Experiment gives Si0.5Ge0.5 (diamond-type random alloy, Fd-3m) a highest zone-centre phonon of 490 cm⁻¹ (film, 300 K, Raman scattering).
Q: What does PET-MAD-S 1.6 (machine-learned potential) give for ordered Si0.5Ge0.5 (Pmm2, No. 25) (+3% biaxial strain in the (001) plane) (remark: without LO-TO splitting)?
A: The top zone-centre optical mode is 456 cm⁻¹.